Computed values

At the PET-MAD-S 1.6 (machine-learned potential) level, Cu2CdGeSSe3 (space group Cm) (at 2 GPa) (remark: without LO-TO splitting) shows a top zone-centre optical mode of 337 cm⁻¹. According to MACE-MPA-0 (machine-learned potential), Fe2AlSi (space group #123) ((100)-plane biaxial strain: -3.6%) (remark: without LO-TO splitting) has a top zone-centre optical mode of 404 cm⁻¹. At the LDA level, nickel disulfide (NiS2) (space group #58) (remark: without LO-TO splitting) shows a top zone-centre optical mode of 422 cm⁻¹. Experimentally, NiS2 (Pa-3) has a highest zone-centre phonon of 490 cm⁻¹ (Raman). At the HSE06 level, TiPt4Al (space group #65) ((001)-plane biaxial strain: +2%) (remark: without LO-TO splitting) shows a top zone-centre optical mode of 371 cm⁻¹. According to MACE-MPA-0 (machine-learned potential), FeIrSi2 (space group #123) (remark: doubtful: it relaxed to a cell whose proportions differ from the given one's by over 8%; without LO-TO splitting) has a top zone-centre optical mode of 318 cm⁻¹. At the EAM (force field) level, PdCu5 (space group Cmmm) (remark: without LO-TO splitting) shows a top zone-centre optical mode of 259 cm⁻¹. At the PBEsol level, FeGa (space group P6/mmm) (remark: without LO-TO splitting) shows a top zone-centre optical mode of 312 cm⁻¹. At the HSE06 level, MgSiO3 (space group Ibam) (+3.38% shear strain between [001] and [010]) (remark: without LO-TO splitting) shows a top zone-centre optical mode of 1127 cm⁻¹. In the lab, unstrained MgSiO3 (R-3) shows a highest zone-centre phonon of 802 cm⁻¹ (powder, 293 K, Raman spectroscopy). At the PET-MAD-S 1.6 (machine-learned potential) level, zinc hexafluorotitanate (ZnTiF6) (space group #12) (remark: without LO-TO splitting) shows a top zone-centre optical mode of 654 cm⁻¹. At the SOGGA11 level, NiSiP (space group #216) (remark: without LO-TO splitting) shows a top zone-centre optical mode of 234 cm⁻¹. At the PET-OMat-S+D3(BJ) (machine-learned potential) level, caesium hexafluorobromate (CsBrF6) (space group #166) (remark: without LO-TO splitting) shows a top zone-centre optical mode of 537 cm⁻¹. Experimentally, CsBrF6 (R-3) has a highest zone-centre phonon of 562 cm⁻¹ (powder, Raman). At the PBEsol level, ordered AlP0.8As0.2 (space group #82) (remark: without LO-TO splitting) shows a top zone-centre optical mode of 430 cm⁻¹. At the LDA level, SrBeSbH (space group P3m1) (+3% uniaxial strain along [0001], other dimensions held) (remark: without LO-TO splitting) shows a top zone-centre optical mode of 1461 cm⁻¹. At the SevenNet-l3i5 (machine-learned potential) level, InBiO4 (space group #65) ((001)-plane biaxial strain: -1.5%) (remark: without LO-TO splitting) shows a top zone-centre optical mode of 620 cm⁻¹. According to HSE06+D3(BJ), Pd3SeS5 (space group #146) (remark: without LO-TO splitting) has a top zone-centre optical mode of 343 cm⁻¹. At the PBEsol level, LaCu4In2 (space group I4/mmm) (remark: without LO-TO splitting) shows a top zone-centre optical mode of 249 cm⁻¹. According to MACE-MPA-0 (machine-learned potential), La6InAgZn4 (space group #139) (remark: without LO-TO splitting) has a top zone-centre optical mode of 113 cm⁻¹. According to r2SCAN+D3(BJ)-ATM, orthorhombic perovskite yttrium indium oxide (under 6 GPa pressure) (remark: without LO-TO splitting) has a top zone-centre optical mode of 659 cm⁻¹. Experimentally, YInO3 (P63cm) at ambient pressure has a highest zone-centre phonon of 611 cm⁻¹ (powder, 295 K, Raman). According to PET-OMat-S (machine-learned potential), Ba3SrN4Br2 (space group #1) (remark: without LO-TO splitting) has a top zone-centre optical mode of 1267 cm⁻¹. At the HSE06 level, ScNi4In (space group #65) (remark: without LO-TO splitting) shows a top zone-centre optical mode of 345 cm⁻¹. According to PBEsol, MgSc2SeS2Te (space group #1) (remark: without LO-TO splitting) has a top zone-centre optical mode of 340 cm⁻¹. According to HISS, VTl2F4 (space group #139) (remark: without LO-TO splitting) has a top zone-centre optical mode of 460 cm⁻¹. According to PET-MAD-S 1.6 (machine-learned potential), Ba3In2O6 (space group #139) (applied [110]–[001] shear of +3%) (remark: without LO-TO splitting) has a top zone-centre optical mode of 583 cm⁻¹. At the PBEsol level, Ti2VMo2 (space group #166) (remark: without LO-TO splitting) shows a top zone-centre optical mode of 269 cm⁻¹.